Simulation summary

According to r2SCANh, C40 NbSi2 has a magnetic moment per atom of 0.00 μB per atom.
According to BEEF-vdW, cubic Laves phase GdPt2 (remark: in its own antiferromagnetic order) has a magnetic moment per atom of 0.00 μB per atom. As measured, it has a net moment of 2.33 μB/atom (roughly, by magnetic measurements).
According to revPBE, VAu2 (space group No. 63) (remark: in its own antiferromagnetic order) has a magnetic moment per atom of 0.00 μB per atom.
According to r2SCAN, LiOH (space group P4/nmm) has a cohesive energy E_coh of 3.88 eV atom⁻¹. Experiment gives it a cohesive energy of 266.48 kcal/mol (single crystal, atomization enthalpy at 298.15 K).
According to vdW-DF2, CeCoIn5 (space group No. 123) has a length of lattice vector a of 4.809 Å and a c lattice constant of 7.833 Å. In the lab, it shows a = 4.613, c = 7.551 Å (time-of-flight neutron powder diffraction).
According to revPBE+D3, Zn2Te3O8 (space group No. 15) has a static dielectric constant ε_0 of 18.9. As measured, it has a static permittivity of 16.2 (ceramic, at 4.9 GHz).
At the HSE06+D3 level, MnNb2O6 (space group Pbcn) (remark: D3 may have made this false) shows a volume per atom of 11.5 A^3/atom. In experiments on it, the volume is 11.73 Å³/atom (diffraction).
At the LAK level, braunite Mn7SiO12 shows a length of lattice vector a of 9.522 Å and a c lattice constant of 18.853 Å. In experiments on it, a = 9.44, c = 18.76 Å (braunite).
At the r2SCAN+D4 level, antifluorite Mg2Ge (space group Fm-3m) shows an E_f of -0.37 eV atom⁻¹. As measured, it has a formation enthalpy of -115 kJ/mol (CaF2 type (C1), 298 K).
At the HSE06 level, covellite CuS (space group P63/mmc) (remark: without LO-TO splitting) shows a highest Γ-point phonon frequency of 511 cm-1. Experimentally, CuS (hexagonal, P63/mmc) has a highest zone-centre phonon of 474 cm⁻¹ (film, Raman spectroscopy).
At the LAK level, dimorphite (As4S3) shows an E_f of -0.16 eV atom⁻¹.
According to revTPSS, hexagonal perovskite Ba5Ta4O15 has a volume per atom of 14.3 A^3/atom. Experiment gives it a volume of 14.29 Å³/atom (298 K, diffraction).